DFT results

With r2SCAN, we obtain for Co3ZnSi2 (#123) a bulk modulus of 209 GPa.
Calculations on Zr3C2N (#164) with r2SCAN yield a bulk modulus of 240 GPa.
With r2SCAN, we obtain for La4In3 (#139) a bulk modulus of 43 GPa.
Calculations on Na3NdCl6 (#146) with r2SCAN+rVV10 yield a bulk modulus of 25 GPa.
With r2SCAN+rVV10, we obtain for BiSbTe (#156) a bulk modulus of 37 GPa.
With r2SCAN+rVV10, we obtain for MoNS (#166) a bulk modulus of 82 GPa.
With r2SCAN, we obtain for TaNbMoB6 (#187) a bulk modulus of 300 GPa.
With r2SCAN, we obtain for NaRh3Ga2 (#191) a bulk modulus of 128 GPa.
With r2SCAN+rVV10, we obtain for TlGaO2 (#155) a bulk modulus of 76 GPa.
With r2SCAN, we obtain for Bi7TaO16 (P-1) a bulk modulus of 62 GPa.
With r2SCAN+U, we obtain for MgBeO2 (#156) a bulk modulus of 166 GPa.
With r2SCAN+U, we obtain for Ca2Fe3Sb(PO4)6 (#146) a bulk modulus of 108 GPa.
Calculations on Li2Zr2N3 (#166) with r2SCAN yield a bulk modulus of 167 GPa.
With r2SCAN, we obtain for Li3MgNiO2F3 (#107) a bulk modulus of 116 GPa.
Calculations on MnB4 (#58) with r2SCAN yield a bulk modulus of 280 GPa. In the lab, MnB4 (monoclinic, Peierls-distorted, P21/c) shows a bulk modulus of 254 GPa (synchrotron powder X-ray diffraction in diamond anvil cell).
Calculations on SrAl2O(BO3)2 (P312) with r2SCAN yield a bulk modulus of 103 GPa.
Calculations on TlNbSe3 (#19) with r2SCAN+rVV10 yield a bulk modulus of 35 GPa.
Calculations on Ba2BiTe (#12) with r2SCAN+rVV10 yield a bulk modulus of 28 GPa.
With r2SCAN, we obtain for CdZn2TeIBr3 (#20) a bulk modulus of 11 GPa.
Calculations on Sc7O2N5 (#166) with r2SCAN yield a bulk modulus of 202 GPa.
Calculations on GeTeSe (#24) with r2SCAN+rVV10 yield a bulk modulus of 20 GPa.
Calculations on NaSrLaZn3O6 (#33) with r2SCAN yield a bulk modulus of 99 GPa.
Calculations on Na2TiCl6 (#164) with r2SCAN+U+rVV10 yield a bulk modulus of 24 GPa.
Calculations on Sr4SiBi4 (#218) with r2SCAN+rVV10 yield a bulk modulus of 35 GPa.
Calculations on Rb3InAs2 (#72) with r2SCAN+rVV10 yield a bulk modulus of 17 GPa.
With r2SCAN, we obtain for V2TcC (#166) a bulk modulus of 272 GPa.
With r2SCAN, we obtain for VMnCoGa (#216) a bulk modulus of 89 GPa.
Calculations on TmScRh2Te2 (I-42d) with r2SCAN+rVV10 yield a bulk modulus of 121 GPa.
Calculations on HgCdTe2 (#122) with r2SCAN yield a bulk modulus of 40 GPa.
Calculations on KLi7(O2)4 (P-3m1) with r2SCAN yield a bulk modulus of 73 GPa.
Calculations on Sr2Pb (#189) with r2SCAN yield a bulk modulus of 27 GPa.
Calculations on Os3IrSi4 (R3) with r2SCAN yield a bulk modulus of 171 GPa.